Calculated properties

trigonal MoNb2TaP4 (No. 156) by HSE06 -> cell volume per atom 15.2 Å³/atom
MoRu2 (I4/mmm) by HSE06 -> average DOS within approximately ±0.2 eV of the Fermi level 1.052 states/eV per atom, mean Fermi velocity ⟨vF⟩ 4.894 10⁵ m/s
trigonal Ta2SrBa3O9 (No. 164), (10-10) in-plane biaxial strain of +2.4%, no out-of-plane cell relaxation by HSE06 -> lowest zone-center optical phonon frequency (negative if imaginary) -82.38 1/cm
orthorhombic PdRb2F3Cl (No. 38) by WC (remark: doubtful) -> harmonic average of the effective mass of holes over crystal directions 2.231 m_0
tetragonal ordered Mg0.2Zn0.8Te0.8S0.2 (No. 82) by PET-MAD-S 1.6 (machine-learned potential) -> formation energy -0.74 eV atom⁻¹
monoclinic LaAcK2O4 (No. 10) by SOGGA -> formation energy -2.60 eV atom⁻¹
orthorhombic PbSrO2 (No. 26) by AK13 -> direction-averaged optical dielectric constant 5.318, mean long-wavelength refractive index 2.306
orthorhombic MoNb4Ta (No. 65), uniaxial strain ε = +2% along [100] by rVV10 -> average DOS within approximately ±0.2 eV of the Fermi level 1.325 states/eV per atom, E_strain 4.005 meV atom⁻¹, tension-positive uniaxial stress 3.413 GPa
rhombohedral BiZnK4Sb (No. 160) by r²SCAN (remark: doubtful) -> direction-averaged optical dielectric constant 5.009, mean long-wavelength refractive index 2.238
ScBiSbInO6 (R3), at 8 GPa by PBEsol (remark: without LO-TO splitting) -> maximum zone-center phonon frequency (no LO-TO splitting) 675 1/cm
orthorhombic PdAu (No. 59) by r²SCAN -> room-temperature resistivity 3.3 uOhm cm; vs experimental value: PdAu (alloy, Fm-3m): resistivity 23.53 μΩ cm (293 K, recommended value from a critical evaluation of measurements)
trigonal TiSi4C5 (No. 156) by r²SCAN -> lowest zone-center optical phonon frequency (negative if imaginary) 99.15 1/cm, direction-averaged optical dielectric constant 8.637, mean long-wavelength refractive index 2.939
trigonal ZrTlCsF6 (No. 149) by r²SCAN -> B0 15 GPa
orthorhombic ordered Sn0.5Si0.5O2 (No. 65), shear strain of +1.5% between the [001] and [010] directions by LDA -> computed smallest valence-to-conduction band gap at the same k-point 2.156 eV
hexagonal PdPtLa2P2 (No. 187), -2% (0001) biaxial strain by HSE06 -> average DOS within approximately ±0.2 eV of the Fermi level 0.256 states/eV per atom, average in-plane normal stress (+ tensile, − compressive) -5.147 GPa
monoclinic ordered CuLuS0.5Te1.5 (No. 5) by MACE-MPA-0 (machine-learned potential) -> lowest zone-center optical phonon frequency (negative if imaginary) 47.12 1/cm
alpha-zirconium monosilicide by r²SCAN+SOC -> average DOS within approximately ±0.4 eV of the Fermi level 0.290 states/eV per atom
rhombohedral ordered In0.5Ga2.5BSb4 (No. 160) by r²SCAN+SOC -> cell volume per atom 26.9 Å³/atom
monoclinic AuMgRbSe2 (No. 13) by TASK -> electron effective mass 0.44 m_0
hexagonal InHf2N (No. 194), (11-20) in-plane biaxial strain of +3%, no out-of-plane cell relaxation by PET-MAD-S 1.6 (machine-learned potential) (remark: without LO-TO splitting) -> maximum zone-center phonon frequency (no LO-TO splitting) 511 1/cm
rhombohedral CaGeTe2 (No. 166) by r²SCAN0 -> computed smallest valence-to-conduction band gap at the same k-point 2.863 eV
rhombohedral Ga2InGe (No. 166) by PBEsol (remark: without LO-TO splitting) -> maximum zone-center phonon frequency (no LO-TO splitting) 142 1/cm
tetragonal HgWO4 (mercury(II) tungstate) (No. 88) by r²SCAN+rVV10 -> cell volume per atom 12.8 Å³/atom; vs experimental value: HgWO4 (C2/c): volume 13.47 Å³/atom (295 K, diffraction)
SbTe2 (C2/m) by r²SCAN+D3(BJ) (remark: without LO-TO splitting) -> maximum zone-center phonon frequency (no LO-TO splitting) 179 1/cm
cubic PtIr3Ti4Ge4 (No. 215) by PET-OMAD-S (machine-learned potential) -> polycrystalline transverse sound velocity 1.737 km/s, Debye temperature from elastic constants 227.4 K
monoclinic TiTaSi4 (No. 12) by HISS -> computed energy band gap 0.00 eV
Sr2CaInO (P4/mmm) by PBEsol -> Voigt–Reuss–Hill shear modulus 30.37 GPa, polycrystalline Young's modulus (Hill) 74.36 GPa, elastic tensor component C11 68.55 GPa, elastic tensor component C12 23.14 GPa, elastic tensor component C13 35.41 GPa, elastic tensor component C33 87.38 GPa
tetragonal ordered Cd0.5Hg0.5S (No. 122), +0.5% (100) biaxial strain by PBEsol -> lowest zone-center optical phonon frequency (negative if imaginary) 31.52 1/cm
trigonal ZrWS2Se2 (No. 156) by HSE06+D3(BJ) -> cell volume per atom 19.9 Å³/atom
orthorhombic CoYC2 (No. 38) by SCAN (remark: doubtful: it includes the strain energy of another functional's geometry) -> formation energy -0.43 eV atom⁻¹
Cs3RbNa2As2 (P3m1) by PBEsol -> elastic tensor component C13 8.76 GPa, elastic tensor component C33 11.05 GPa, elastic tensor component C44 9.61 GPa, νH 0.246, longitudinal sound velocity vl (polycrystalline) 2.425 km/s, polycrystalline transverse sound velocity 1.407 km/s
tetragonal Cu2Pt3W (No. 123) by PBEsol -> ab-plane ρ × λ 7.742 10⁻¹⁶ Ω m², c-axis resistivity scaling figure of merit (ρ0λ) 14.49 10⁻¹⁶ Ω m², νH 0.317, longitudinal sound velocity vl (polycrystalline) 4.627 km/s, polycrystalline transverse sound velocity 2.397 km/s, Debye temperature from elastic constants 332.4 K